Hf2CaBaO6 [P4/mmm], in the BaSrHf2O6 lattice / r2SCAN / calculated lowest direct bandgap 4.483 eV
SnSiO4 [P6_3mc], in the SiGeO4 lattice / PBE0@PBE / calculated lowest direct bandgap 6.916 eV
Mg2CdZn3O6 [P3m1], +2.4% biaxial strain in the (11-20) plane / HSE03 / calculated lowest direct bandgap 2.476 eV
GaScO3 [R-3] / PBE+D2 / calculated lowest direct bandgap 4.306 eV
TiSiO4 (titanium orthosilicate) [Cmmm] / PBE0 / calculated lowest direct bandgap 3.355 eV
paraelectric LiNbO3 [R-3c], at 9 GPa / HSE06@PBE / calculated lowest direct bandgap 4.721 eV [lab value: LiNbO3 (R3c) at ambient pressure: smallest direct gap 3.8 eV (single crystal, optical absorption)]
Ga7P2As5 [R3m] / PBE / calculated lowest direct bandgap 0.453 eV
NaNbO3 [R3m] / r2SCAN+rVV10 / calculated lowest direct bandgap 3.803 eV [lab value: NaNbO3 (Pbcm): smallest direct gap 4.45 eV (295 K, spectroscopic ellipsometry)]
Zn3CdS3Se [Pm] / PBEsol+D3 / calculated lowest direct bandgap 1.505 eV
AlBN2 [R3m], +1% uniaxial strain along [0001] / PBEsol+D3(BJ) / calculated lowest direct bandgap 3.787 eV
TiO2 [Fd-3m] / PBE0 / calculated lowest direct bandgap 5.728 eV [lab value: TiO2 (anatase, I41/amd): smallest direct gap 3.98 eV (experiment quoted from earlier work)]
SnZrBa2O6 [P4/mmm], at p = 3 GPa / HSE06@PBE / calculated lowest direct bandgap 5.139 eV [lab value: BaZr0.5Sn0.5O3 (alloy, Pm-3m) at ambient pressure: band gap 4.2 eV (UV-vis diffuse reflectance at room temperature)]
Si2COS [Cc], -2.4% [010] uniaxial strain, lateral dimensions fixed / PBE0@PBE / calculated lowest direct bandgap 4.727 eV
SnGeO2 [P4/nmm], +1.6% biaxial strain parallel to (001) / HSE06@PBE / calculated lowest direct bandgap 2.604 eV
ZrHf3O8 [P-42m] / PBE / calculated lowest direct bandgap 4.368 eV
PtSnS4 [P-3m1], +1.5% biaxial strain parallel to (0001) / GW (G0W0 from PBE) / calculated lowest direct bandgap 1.735 eV
ZnCdCaO3 [P3m1] / HSE06@PBE / calculated lowest direct bandgap 1.945 eV
Sn2Ge2SeS2Te [Pm] / GW (G0W0 from PBE) / calculated lowest direct bandgap 0.861 eV
Ga7N2P3As2 [Cm] / LDA / calculated lowest direct bandgap 0.426 eV
B20 iron monosilicide, at p = 16 GPa / r2SCAN / calculated lowest direct bandgap 0.333 eV [lab value: FeSi (cubic FeSi (B20), P213) at ambient pressure: smallest direct gap 0.07 eV (single crystal, 7 K, spectroscopic ellipsometry)]
SnSi2O6 [C2] / AM05 / calculated lowest direct bandgap 3.317 eV
CdHgZn2S4 [P3m1] / PBEsol / calculated lowest direct bandgap 0.502 eV
Al2Ga2P3As [Cm], uniaxially strained by +1% along [001] / TASK / calculated lowest direct bandgap 2.151 eV
SiSn [Imm2] / PBE0 / calculated lowest direct bandgap 1.069 eV